When InGaNSb (space group Pmm2, orthorhombic) is calculated with SevenNet-0 (machine-learned potential) (remark: doubtful: it relaxed to a cell whose proportions differ from the given one's by over 8%), the lowest ω$_{opt}$(Γ) (< 0 if imaginary) is 42.68 cm-1.

We ran LDA on HfWO5 (space group Pmn21) and found that its cell length a is 3.812 Å, its lattice parameter b is 3.871 Å, its unit-cell edge length c is 13.13 Å, its mass per unit volume is 7.585 g cm⁻³ and its average nearest-neighbor distance is 1.885 Å.

We ran GFN1-xTB (tight binding) on a sheet of ZrPtS2Se2 (+4.5% uniaxial strain along a shortest lattice vector) and found that its computed direct band gap is 0.603 eV.

When Ti$_3$W$_2$Al$_{11}$ (space group P4mm, tetragonal) (ε = -2.4% along [110], all other strain components zero) is calculated with GGA-PBEsol, the average nearest-neighbor distance is 2.652 Å, the shortest Al–X distance (X in the first shell) is 2.651 Å and the longest Al–X distance (X = first-shell neighbor) is 2.860 Å.

We ran PBE+U on Cs$_2$V$_2$O$_5$F$_2$ (space group C2/c, monoclinic) and found that its formation energy from the elements is -2.6 eV/atom.

When CdCu3SnSiO8 (space group R3m) (-2% biaxial strain in the (0001) plane) is calculated with HSE06, the net magnetization is 0.2 μ_B/atom.

We ran GGA-PBEsol on WMoN2 (space group P-6m2) (-1.2% biaxial strain in the (0001) plane) and found that its cell length a is 2.798 Å, its unit-cell edge length c is 22.94 Å, its mass per unit volume is 13.15 g cm⁻³, its average nearest-neighbor distance is 2.153 Å, its shortest N–X distance (X in the first shell) is 2.142 Å and its longest N–X distance (X = first-shell neighbor) is 2.176 Å.

When tetragonal TaRu (external pressure of 3 GPa) is calculated with GGA-PBE, the V/N is 16 Å^3/atom. In experiments on TaRu (P4/mmm) at ambient pressure, the volume is 15.79 Å³/atom (diffraction).